{"formula": "Bi₁₃O₂₀", "sg": "I23", "xc": "r²SCAN", "volume per atom [Å3/atom]": 16.7, "measured": "volume = 16.32 Å³/atom (diffraction)"}
{"formula": "GaPtZr", "sg": "Pnma", "xc": "r²SCAN", "volume per atom [Å3/atom]": 17.6}
{"formula": "Pt9Ag17Tl", "sg": "R3m", "case": "no spin", "xc": "r²SCAN", "volume per atom [Å3/atom]": 16.6}
{"formula": "Zn₅Ir₆Si", "sg": "Immm", "xc": "r²SCAN", "volume per atom [Å3/atom]": 13.4}